Stillinger-Weber (force field) run on 4H-ZnS, +2% uniaxial strain along [11-20] finished: average volume per atom = 20 Å3/atom [experiment: unstrained ZnS (4-layer polytype, P63mc): volume 19.81 Å³/atom (diffraction)]
r2SCAN+SOC run on MoZn2Al in P4/mmm finished: average volume per atom = 14 Å3/atom
GGA-PBEsol run on Sr2CdSe2F2 in P-4m2 finished: average volume per atom = 22 Å3/atom
LDA run on δ-WN in P-6m2, +2% biaxial strain in the (10-10) plane finished: average volume per atom = 10 Å3/atom [experiment: unstrained WN (P-6m2): volume 10.23 Å³/atom (diffraction)]
GGA-PBEsol run on SrZn2SiAs in I4mm finished: average volume per atom = 20 Å3/atom
r2SCAN+rVV10 run on gamma-TiAl, -1% uniaxial strain along [001] finished: average volume per atom = 16 Å3/atom
r²SCAN run on BaZn2O3 in Immm finished: average volume per atom = 13 Å3/atom
BLYP run on CuS in Fm-3m finished: average volume per atom = 16 Å3/atom [experiment: CuS (P63/mmc): volume 16.97 Å³/atom (diffraction)]
PET-MAD-S 1.6 (machine-learned potential) run on Y2Au2In in Cmmm finished: average volume per atom = 24 Å3/atom
HISS run on SrMgPd2Zn2 in P-3m1 finished: average volume per atom = 21 Å3/atom
HSE06 run on Cr3WSb8 in P422 finished: average volume per atom = 22 Å3/atom
r2SCAN+SOC run on Hf2Nb3Pt in R-3m finished: average volume per atom = 19 Å3/atom